crystal & symmetry & system & expt. & theory & result \\
\hline
K$_2$PtBr$_5$ & No. 63 & - & - & HSE & calculated VBM–CBM gap 0.00 eV \\
Hf$_2$OSe$_3$ & No. 164 & - & - & HSE & calculated direct gap E$_g$^dir 2.15 eV \\
Li3Zr4As5 & P-3m1 & - & - & r²SCAN & shear modulus G 63 GPa; elastic modulus (E) 155 GPa \\
RaCd$_2$P$_2$ & No. 139 & - & - & r²SCAN+rVV10 & volume per atom 25.4 Å^3/atom \\
Ba3Tm4O9 & R3 & gap: HSE06, wavelength: 589, thickness: 500 & - & PBE with independent particles and HSE06's gap, at long wavelengths & independent-particle refractive index in the long-wavelength limit 1.97; IPA birefringence Δn(0) in the static limit 0.025 \\
MgV2Cl6 & R3 & - & - & r²SCAN+U & magnetic moment 0.67 μB/atom \\
Eu$_2$BrClF$_2$ & No. 129 & - & - & r²SCAN & formation energy per atom -3.39 eV per atom \\
PrPt$_2$B & No. 180 & - & - & GGA-PBE & incompressibility 140 GPa \\
K$_4$CuO$_4$ & No. 8 & - & - & r²SCAN & magnetic moment 0.11 μB/atom \\
Ta$_4$MoC$_5$ & No. 87 & compare: mixture & - & GGA-PBE & V$_{atom}$ (PBE) 11.07 Å^3/atom; formation energy ΔE$_f$ at the Perdew–Burke–Ernzerhof level -0.444 eV per atom \\
monoclinic Gd$_2$O$_3$ & - & - & optical gap 5.1 eV (roughly, at an unstated temperature, by electron energy-loss spectroscopy, on a thinned polycrystal) & r²SCAN & calculated direct gap E$_g$^dir 4.21 eV \\
B$_{11}$C$_{58}$N$_{11}$ & No. 6 & - & - & r²SCAN+rVV10 & volume per atom 8.8 Å^3/atom \\
YAlTe$_3$ & No. 119 & - & - & rev-vdW-DF2 & mass per unit volume 4.94 g/cm3; signed distance to the hull of all other phases (positive above) 95 meV/atom \\
ilmenite-type MnGeO$_3$ & - & - & MnGeO3 (orthopyroxene (enstatite type), Pbca): density 4.777 g/cm³ (X-ray lattice constants) & r²SCAN+U+rVV10 & mass per unit volume 5.61 g/cm3; signed distance to the hull of all other phases (positive above) -17 meV/atom \\
Co2SiO4 & Fd-3m & - & - & PBEsol+DMFT at 600 K, paramagnetic & highest DMFT-calculated instantaneous local moment along the quantization axis 2.90 μ_B; largest long-lived local moment along one axis in paramagnetic DMFT 2.9 μ_B; DMFT band gap in the paramagnetic phase 4.2 eV \\
K$_2$CaMgBi$_2$ & No. 49 & - & - & r²SCAN+rVV10 & magnetic moment 0.00 μB/atom \\
MgAgAs-type ScAuSn & - & - & - & TASK & calculated direct–fundamental bandgap difference (TASK) 1.19 eV \\
hexagonal K$_3$Bi & No. 194 & - & density 2.98 g/cm³ (hexagonal, calculated (X-ray) density) & HSE & calculated direct gap E$_g$^dir 0.48 eV; mass per unit volume 2.97 g/cm3; signed distance to the hull of all other phases (positive above) -201 meV/atom \\
Cs$_2$AgBiBr$_6$ & No. 123 & - & Cs2AgBiBr6 (double perovskite, Fm-3m): band gap 1.95 eV & HSEsol & calculated VBM–CBM gap 0.81 eV \\
La2MnVO6 & R-3 & - & - & r²SCAN+rVV10 & N(E$_F$) 0.035 per eV per atom \\
Ca$_3$BeSiN$_4$ & No. 5 & - & - & r²SCAN & magnetic moment 0.00 μB/atom \\
CsCaSb & No. 129 & - & - & r²SCAN+rVV10 & calculated VBM–CBM gap 2.03 eV \\
Ag(IO$_3$)$_2$ & No. 14 & - & - & HSE06+D3 & magnetic moment 0.00 μB/atom \\
Ti$_3$ReFe$_4$ & No. 229 & - & - & DFT-LDA & magnetic moment 0.29 μB/atom \\